Simulation summary

MACE-MPA-0 (machine-learned potential) predicts that tetragonal LuTi2Co3 in P4/mmm has a cell volume per atom of 14.6 Å³ per atom.
r²SCAN predicts that MgZn3STe2Se in Pmm2 has a cell volume per atom of 25.7 Å³ per atom.
r²SCAN gives trigonal BaBi2O6 in P-31m a cell volume per atom of 17.5 Å³ per atom.
WC predicts that WO3 in P-421m (+0.75% biaxial strain in the (001) plane) has a cell volume per atom of 14.1 Å³ per atom. In experiments on unstrained WO3 (P21/c), the volume is 13.24 Å³/atom (diffraction).